Ru (ruthenium metal) by PET-OMAD-S (machine-learned potential) → V/N 13.3 A^3/atom; vs experiment: volume = 13.55 Å³/atom (diffraction)